Within vdW-DF-C09, a (10-10) film of YAgSn (about 8 Å thick) is found to have a density of electronic states g(E) within roughly 0.2 eV on either side of the Fermi level of 0.595 states/eV per atom.

Within DFT (PBEsol), Y2IrGe (space group P21/m) is found to have a density of electronic states g(E) within roughly 0.2 eV on either side of the Fermi level of 0.727 states/eV per atom, a G_H of 30.67 GPa, a Hill Young's modulus E_H of 83.35 GPa, an isotropic Poisson ratio (VRH) of 0.359, a v_L (polycrystal) of 4.056 km s⁻¹ and a transverse acoustic velocity v_T in polycrystalline form of 1.904 km s⁻¹.

Within HSE06 hybrid DFT, Co2Ni7 (space group P-31m) is found to have a density of electronic states g(E) within roughly 0.2 eV on either side of the Fermi level of 0.235 states/eV per atom, a spin polarization near E_F of -1.63 % and a maximum local spin moment of 2.045 Bohr magnetons.

Within HSE06 hybrid DFT, a (100) slab of cobalt monogermanide (CoGe) (space group Pnma) (8.0 Å slab) (remark: doubtful: the cells may be in different spin or electronic states, so their differences needn't come from the stated change) is found to have a density of electronic states g(E) within roughly 0.2 eV on either side of the Fermi level of 0.173 states/eV per atom.

The (001) surface of LaPd2Au (space group Pmma) (13.7 Å film) was studied in SOGGA, where its density of electronic states g(E) within roughly 0.2 eV on either side of the Fermi level equals 0.445 states/eV per atom.

A (110) slab of Cu1 Mg1 Rh1 Sn1 (space group F-43m) (6.7 Å slab) was studied in vdW-DF-cx (remark: doubtful), where its density of electronic states g(E) within roughly 0.2 eV on either side of the Fermi level equals 0.496 states/eV per atom.

Within DFT-LDA, the (101) surface of Sc3ZnAl2 (space group P4/mmm) (12.5 Å film) is found to have a density of electronic states g(E) within roughly 0.2 eV on either side of the Fermi level of 0.875 states/eV per atom.

Within r2SCAN meta-GGA, the (110) surface of Li2CdGe (space group Fm-3m) (4.5 Å film) is found to have a density of electronic states g(E) within roughly 0.2 eV on either side of the Fermi level of 0.278 states/eV per atom.

Within r2SCAN meta-GGA, Co3 Cu1 Pt4 (space group P4/mmm) is found to have a density of electronic states g(E) within roughly 0.2 eV on either side of the Fermi level of 0.691 states/eV per atom, a spin polarization near E_F of -54.70 % and a maximum local spin moment of 2.200 Bohr magnetons.

ordered Hf0.5Ti0.5Ag (space group P4mm) was studied in r2SCAN+SOC, where its density of electronic states g(E) within roughly 0.2 eV on either side of the Fermi level equals 0.550 states/eV per atom and its mean Fermi speed equals 4.061 10⁵ m/s.

The (100) surface of BaCu2Sb2 (space group P4/nmm) (4.6 Å film) was studied in HISS, where its density of electronic states g(E) within roughly 0.2 eV on either side of the Fermi level equals 0.320 states/eV per atom.

Within HSEsol, the (110) surface of MnCo2Ga3 (space group P4/mmm) (5.9 Å film) (remark: doubtful: the run may have ended in a false, metastable or unconverged electronic or spin state) is found to have a density of electronic states g(E) within roughly 0.2 eV on either side of the Fermi level of 0.282 states/eV per atom and a spin polarization near E_F of -2.90 %.

A (10-10) slab of Al3 Ca2 Pd1 (space group P6_3/mmc) (9.7 Å slab) was studied in HSE06 hybrid DFT, where its density of electronic states g(E) within roughly 0.2 eV on either side of the Fermi level equals 0.380 states/eV per atom.

Within MVS, a (100) slab of Ba1 Mg2 Si2 (space group I4/mmm) (11.5 Å slab) (remark: doubtful) is found to have a density of electronic states g(E) within roughly 0.2 eV on either side of the Fermi level of 0.301 states/eV per atom.

Within HSE06 hybrid DFT, Au1 Ba1 In2 Si1 (space group I4mm) is found to have a density of electronic states g(E) within roughly 0.2 eV on either side of the Fermi level of 0.268 states/eV per atom.

Within r2SCAN meta-GGA, a (001) slab of Co1 Fe1 Ni3 (space group Cmcm) (6.9 Å slab) is found to have a density of electronic states g(E) within roughly 0.2 eV on either side of the Fermi level of 0.708 states/eV per atom, a spin polarization near E_F of -61.63 % and a maximum local spin moment of 3.264 Bohr magnetons.

A (010) slab of Mo1 Ta1 W2 (space group Immm) (4.5 Å slab) was studied in r2SCAN meta-GGA, where its density of electronic states g(E) within roughly 0.2 eV on either side of the Fermi level equals 1.183 states/eV per atom.

A (10-10) thin film of Cu2 In3 Mg3 Rh1 (film thickness ~13 Å, plane indexed on the ordered lattice, Hg replacing the outermost In atoms) was studied in DFT (PBEsol), where its density of electronic states g(E) within roughly 0.2 eV on either side of the Fermi level equals 0.427 states/eV per atom.

Within r2SCAN+SOC, Co1 Hf2 N2 (space group I4/mmm) is found to have a density of electronic states g(E) within roughly 0.2 eV on either side of the Fermi level of 0.344 states/eV per atom.

A (100) slab of Co2 Pt1 (space group Pnma) (7.7 Å slab) was studied in DFT (PBEsol), where its density of electronic states g(E) within roughly 0.2 eV on either side of the Fermi level equals 1.098 states/eV per atom, its spin polarization near E_F equals -57.40 % and its maximum local spin moment equals 1.978 Bohr magnetons.

The (001) surface of Sc2Ge (space group P4/nmm) (7.4 Å film) was studied in HSE06 hybrid DFT, where its density of electronic states g(E) within roughly 0.2 eV on either side of the Fermi level equals 0.192 states/eV per atom.

Co1 Cu4 Ni1 (space group P3m1) was studied in BEEF-vdW, where its density of electronic states g(E) within roughly 0.2 eV on either side of the Fermi level equals 0.710 states/eV per atom, its spin polarization near E_F equals -55.77 % and its maximum local spin moment equals 1.620 Bohr magnetons.

A (110) thin film of La4 Sc1 (approximately 8 Å thick, {100} in cubic notation, with lutetium replacing the outermost lanthanum) was studied in vdW-DF-cx, where its density of electronic states g(E) within roughly 0.2 eV on either side of the Fermi level equals 2.210 states/eV per atom.

Measurements on Ni (Fm-3m) find an ordered moment of 0.62 μB (for Ni, neutron scattering). Within WC, nickel (Ni) is found to have a density of electronic states g(E) within roughly 0.2 eV on either side of the Fermi level of 1.640 states/eV per atom, a mean Fermi speed of 2.845 10⁵ m/s, a spin polarization near E_F of -79.36 % and a maximum local spin moment of 0.646 Bohr magnetons.

Within HSE06 hybrid DFT, a (10-10) slab of Ba1 Ru1 Y3 (space group P6_3/mmc) (6.7 Å slab) is found to have a density of electronic states g(E) within roughly 0.2 eV on either side of the Fermi level of 1.097 states/eV per atom.

Within DFT (PBEsol), a (010) slab of Ba2 In1 (space group Pnma) (11.7 Å slab) is found to have a density of electronic states g(E) within roughly 0.2 eV on either side of the Fermi level of 0.972 states/eV per atom.

Within r2SCAN+rVV10, Ge4 Ni1 Pd2 (space group R-3m) is found to have a density of electronic states g(E) within roughly 0.2 eV on either side of the Fermi level of 0.373 states/eV per atom.

A (110) film of RuCo2Al (about 8 Å thick, with Ga for the outermost Al) was studied in HSE06 hybrid DFT, where its density of electronic states g(E) within roughly 0.2 eV on either side of the Fermi level equals 0.329 states/eV per atom, its spin polarization near E_F equals -17.57 % and its maximum local spin moment equals 2.014 Bohr magnetons.

The (10-11) surface of ScCo6Ge6 (space group P6/mmm) (3.8 Å film) was studied in r2SCAN meta-GGA, where its density of electronic states g(E) within roughly 0.2 eV on either side of the Fermi level equals 0.700 states/eV per atom.

A (001) slab of Au2 Nb1 (space group I4/mmm) (12.1 Å slab) was studied in HSE06 hybrid DFT (remark: doubtful), where its density of electronic states g(E) within roughly 0.2 eV on either side of the Fermi level equals 0.596 states/eV per atom.

A (010) slab of Fe1 O1 Se1 (space group P2_1/c) (10.3 Å slab) was studied in DFT (PBEsol), where its density of electronic states g(E) within roughly 0.2 eV on either side of the Fermi level equals 0.803 states/eV per atom, its spin polarization near E_F equals -39.76 % and its maximum local spin moment equals 2.744 Bohr magnetons.

Within HSE06 hybrid DFT, a (11-20) slab of Au2 Ge2 Sc1 Y1 (space group P3m1) (6.5 Å slab) is found to have a density of electronic states g(E) within roughly 0.2 eV on either side of the Fermi level of 0.180 states/eV per atom.